rev-vdW-DF2 predicts that tetragonal FeTe (P4/nmm) has a net magnetic moment μ of 0.97 μB/atom.
LDA+U gives MnOF (Pnma) a net magnetic moment μ of 1.33 μB/atom.
r2SCAN gives trigonal Co₂NBr (P3m1) a net magnetic moment μ of 0.99 μB/atom.
PBEsol predicts that cubic CoNi₃Al₄ (Im3̄m) has a net magnetic moment μ of 0.10 μB/atom.
PBE gives RuFe2Pd (P4/mmm) (remark: not the ground state) a net magnetic moment μ of 1.85 μB/atom.
PBE predicts that Ba2ZrRuO6 (P4/mmm) has a net magnetic moment μ of 0.21 μB/atom.
r2SCAN predicts that NaRu3Si2 (P6/mmm) has a net magnetic moment μ of 0.39 μB/atom.
PBE+U predicts that orthorhombic MgCoO₂ (Pmn2₁) has a net magnetic moment μ of 0.75 μB/atom.
revPBE predicts that CdCr₂Se₄ spinel has a net magnetic moment μ of 0.86 μB/atom. Experimentally, it has a saturation moment per atom of 0.8571 μB (powder, SQUID magnetometry at low temperature).
r2SCAN predicts that MnFe2PtB2 (Cmm2) has a net magnetic moment μ of 1.34 μB/atom.
PBE gives olivine LiMnAsO₄ (+0.5% uniaxial deformation along [001]) (remark: not the ground state) a net magnetic moment μ of 0.71 μB/atom.
PBEsol gives tetragonal Ca₂TiFeO₆ (P4/mmm) a net magnetic moment μ of 0.27 μB/atom.